Calculated properties

compound & symmetry & case & lab value & functional & remark & result \\
\hline
CaPdO3 & P6322 & - & - & r2SCAN & doubtful & hole mass (harmonic mean over directions) 3.056 m_e \\
ordered Cd0.375Hg0.25Zn0.375S & P3m1, #156 & - & - & PET-MAD-S 1.6+D3(BJ) (machine-learned potential) & - & formation energy -0.75 eV per atom \\
ordered Ca0.5Sr0.5Se0.5Te0.5 & R3m, #160 & - & - & PBEsol+D3 & - & hole mass (harmonic mean over directions) 0.360 m_e \\
paramontroseite VO2 & Pnma & -2.4% biaxial strain in the (010) plane & unstrained VO2 (Pnma): volume = 11.21 Å³/atom (diffraction) & r²SCAN+rVV10 & - & volume 9.9 Å³ per atom \\
intermetallic Ti2Sn & I4/mmm, #139 & - & - & LDA & - & density of states within about 0.2 eV of the Fermi level 1.008 states/eV per atom; mean Fermi velocity 1.961 10⁵ m/s \\
B2Cl3I3 & P-6 & - & - & HSE06+BSE & - & binding energy of the lowest direct exciton 2.484 eV; energy of the lowest bright exciton 2.650 eV \\
Cd3Zn4Se7 (cadmium zinc selenide) & R3m, #160 & +2% biaxial strain in the (0001) plane, other dimensions held & - & r2SCAN & - & energy relative to the unstrained cell 7.873 meV/atom; mean in-plane stress, positive in tension 2.388 GPa \\
Ge3CO8 & C2 & - & - & r2SCAN & - & bulk modulus 48 GPa \\
KNbO3 & P4mm & - & KNbO3 (orthorhombic perovskite, Amm2): formation enthalpy = -1336 kJ/mol (powder, 298 K, oxide melt solution calorimetry with thermochemical cycle) & OFR2 & - & formation energy -2.66 eV per atom \\
RuIrO4 (ruthenium iridium oxide) & Cmmm, #65 & - & - & HSE12s & - & density of states within about 0.4 eV of the Fermi level 0.284 states/eV per atom \\
CaCu4In & F-43m & - & - & vdW-DF-C09 & without LO-TO splitting & highest zone-center phonon 259 cm⁻¹ \\
GdTaO4 & P2/c & +2% biaxial strain in the (001) plane, other dimensions held & unstrained GdTaO4 (C2/c): saturation moment per atom = 1.147 μB (powder, saturating magnetisation at 2 K and 9 T) & HSE06 & - & magnetic moment 1.17 μB per atom \\
SnSbAsO6 & P312, #149 & - & - & HISS & - & electron effective mass 0.37 electron masses \\
hafnium(IV) nitride & C2/m, #12 & -0.75% biaxial strain in the (001) plane & unstrained Hf3N4 (cubic (c-Hf3N4), I-43d): band gap = 1.8 eV & rSCAN & - & theoretical band gap 1.29 eV \\
Ca3MgPSbI2 & Pm, #6 & on the lattice of Ca3MgPAsI2 & - & HSE06 & - & theoretical smallest direct gap 1.335 eV \\
Ti6CN5 & P-3m1, #164 & - & - & LDA & - & formation energy -1.97 eV per atom \\
calcium selenogallate & P-42m, #111 & - & - & HISS & - & lowest optical phonon at the zone centre (negative if imaginary) 68.38 cm⁻¹ \\
TiWCu & I4mm & on the lattice of TiWAl & - & PBEsol & - & mean distance to the nearest neighbour 2.701 Å; mean distance from the Cu site to its 10 nearest neighbours 2.758 Å \\
Cu2CdSiSSe3 & Cm & - & - & HSE06 & - & formation energy -0.56 eV per atom \\
PSI & C2/m, #12 & - & - & HSE06+D3(BJ) & without LO-TO splitting & highest zone-center phonon 502 cm⁻¹ \\
ordered Mg0.5Cd0.5Te0.5S0.5 & Pm, #6 & - & - & PET-MAD-S 1.6 (machine-learned potential) & - & volume 29.4 Å³ per atom \\
In4GaAlAs6 (indium gallium aluminum arsenide) & P3m1, #156 & - & - & PBEsol & without LO-TO splitting & highest zone-center phonon 349 cm⁻¹ \\
bismuth oxytelluride & I4/mmm, #139 & +0.8% biaxial strain in the (001) plane & - & TM & - & volume 20.1 Å³ per atom \\
LaCuAgGe2 (lanthanum copper silver germanide) & I-4m2, #119 & - & - & HSE06 & - & density of states within about 0.2 eV of the Fermi level 0.199 states/eV per atom \\